First-principles data

At the hybrid DFT (HSE06) level, the rubidium thallium tin chloride RbTlSn2Cl6 (space group R3, #146) (on the lattice of RbTlPb2Cl6) (remark: without LO-TO splitting) shows a highest optical phonon frequency at Γ of 262 cm⁻¹.

At the optB88-vdW level, Lu2B2O4SeS (space group Cm) shows a calculated VBM–CBM gap of 2.49 eV.

At the DFT (PBEsol) level, the scandium aluminum nitride Sc4AlN5 (space group Immm, #71) shows an a-axis lattice constant of 3.103 Å, a cell parameter along the b axis of 4.439 Å, a c-axis lattice parameter of 15.50 Å, a ρ of 4.306 g/cm3 and a nearest-neighbor distance averaged over all atoms of 2.169 Å.

According to DFT (LDA), NbRh2Cu (space group P4/mmm) has an atomic volume of 13.5 A^3/atom.

At the HSE06+BSE level, ClF (space group P21/c, #14) (at 4.5 GPa) shows a binding energy Eb of the lowest-energy direct exciton of 1.970 eV.

At the TPSS level, Zr3MoPt2 (space group P4/mmm) shows a density of electronic states g(E) within roughly 0.2 eV on either side of the Fermi level of 0.901 states/eV per atom.

According to AM05, Cs2PdH3Cl (space group Amm2, #38) has a calculated minimum direct band gap of 2.500 eV.

According to PBE0, alpha-Li2O (+2.4% uniaxial strain along [110], other dimensions held) has a calculated VBM–CBM gap of 7.26 eV. Experiment gives unstrained Li2O (Fm-3m) a band gap of 8.0 eV.

At the hybrid DFT (HSE06) level, the francium indium sulfide FrInS2 (space group C2/c, #15) (remark: doubtful: it relaxed to a cell whose proportions differ from the given one's by over 8%) shows a ΔEf of -1.01 eV atom⁻¹.

According to DFT (PBEsol), the calcium zinc selenide CaZn4Se5 (space group I-4m2, #119) (remark: doubtful: the cell is unstable against strain in DFT) has a second-order elastic constant C11 of 93.43 GPa, a second-order elastic constant C12 of 26.55 GPa, a second-order elastic constant C13 of 47.90 GPa, a second-order elastic constant C33 of 82.48 GPa and a second-order elastic constant C44 of -56.61 GPa.

At the hybrid DFT (HSE06) level, InAlPSb (space group Pmm2, #25) shows a calculated minimum direct band gap of 0.931 eV.

According to DFT (PBEsol), the scandium indium gallium nitride ScInGa2N4 (space group P2/m, #10) (+3% uniaxial strain along [001]) has an atomic volume of 10.8 A^3/atom.

According to HSE06+D3(BJ), PtZr2S3Se3 (space group P3m1, #156) has an atomic volume of 21.2 A^3/atom.

At the PET-MAD-S 1.6 (machine-learned potential) level, Ag2CuAl (space group P4mm) (remark: doubtful: it relaxed to a cell whose proportions differ from the given one's by over 8%) shows a lowest optical phonon frequency at Γ (imaginary shown as negative) of 95.00 cm⁻¹.

At the DFT (LDA) level, α-Ta (+4.5% shear strain between [110] and [001]) shows a density of electronic states g(E) within roughly 0.2 eV on either side of the Fermi level of 1.346 states/eV per atom, a Fermi-surface average of vF of 6.073 10⁵ m/s, a direction-averaged Drude plasma frequency of 9.412 eV, a direction-averaged resistivity scaling figure of merit (ρ0λ) of 3.953 10⁻¹⁶ Ω m² and a shear stress of 3.306 GPa. In the lab, unstrained Ta (Im-3m) shows a plasma energy of 6.2 eV.

At the PET-OMat-S (machine-learned potential) level, In5P4Sb (space group I-4, #82) shows a G_VRH of 28.28 GPa, a Young's modulus (Voigt–Reuss–Hill average) of 71.75 GPa, a second-order elastic constant C11 of 83.48 GPa, a second-order elastic constant C12 of 32.21 GPa, a second-order elastic constant C13 of 39.25 GPa and a second-order elastic constant C33 of 76.81 GPa.

According to DFT (LDA), CdSiAs2 (space group P-4m2, #115) (remark: without LO-TO splitting) has a highest optical phonon frequency at Γ of 409 cm⁻¹.

According to rVV10, PdNb2S4Se2 (space group C2/m, #12) (+1% uniaxial strain along [010]) has an atomic volume of 21.0 A^3/atom.

At the DFT (PBEsol) level, Cu3AuIn8 (space group Pm-3m) (remark: doubtful) shows an enthalpy of mixing ΔH_mix from the Fm-3m end members AuIn2 and CuIn2 of -0.376 meV/atom.

At the hybrid DFT (HSE06) level, VAu (space group P21/m) shows an atomic volume of 15.4 A^3/atom.

According to DFT (PBEsol), the tungsten aluminum oxide WAlO4 (space group C2/m, #12) has a ΔEf of -2.56 eV atom⁻¹.

According to B1WC, Ba4SSe3 (space group Cmmm) has a calculated VBM–CBM gap of 2.91 eV.

At the DFT (r2SCAN) level, NaKSeS (space group P3m1, #156) shows a ΔEf of -0.96 eV atom⁻¹.

At the DFT (PBEsol) level, Ge8S3Se4Te (space group R3m, #160) (remark: doubtful: it relaxed to a cell whose proportions differ from the given one's by over 8%) shows a second-order elastic constant C33 of 55.78 GPa, a second-order elastic constant C44 of 40.68 GPa, a Poisson's ratio (Voigt–Reuss–Hill average) of 0.231, a longitudinal sound velocity vl (polycrystalline) of 4.114 km/s, a transverse elastic wave velocity in the polycrystal of 2.433 km/s and a Debye temperature (elastic) of 289.0 K.